Computed values

YAlN2 in P3m1, -2% biaxial strain in the (0001) plane by DFT-PBEsol -> theoretical smallest direct gap 2.632 eV
SrAl2Ga2 in #164 by DFT-PBEsol -> density 3.976 g/cm³, mean distance to the nearest neighbour 2.716 Å, lattice constant a 4.195 Å, lattice constant c 7.701 Å, mean distance from the Ga site to its 4 nearest neighbours 2.607 Å
L12 PdCu3 by CHGNet 0.3.0 (machine-learned potential) -> volume 12.8 Å³ per atom [measured: volume 12.56 Å³/atom (diffraction)]
Cu2MoRu in #123 by DFT-PBEsol -> density 10.41 g/cm³, mean distance to the nearest neighbour 2.555 Å, lattice constant a 2.555 Å, lattice constant c 7.917 Å, mean distance from the Cu site to its 14 nearest neighbours 2.778 Å
K4HgP2 in #166 by DFT-PBEsol -> volume 34.9 Å³ per atom [measured: volume 35.78 Å³/atom (diffraction)]
CaZn2Sb2 in #164, +1% (0001) biaxial strain by DFT-r2SCAN -> strain normal to the (0001) plane -0.666 %
Pb2MgSe2Te in #139 by SCAN -> hole mass (harmonic mean over directions) 0.256 m_e
Ga2InN3 in #156 by HSE06@PBE -> theoretical smallest direct gap 1.547 eV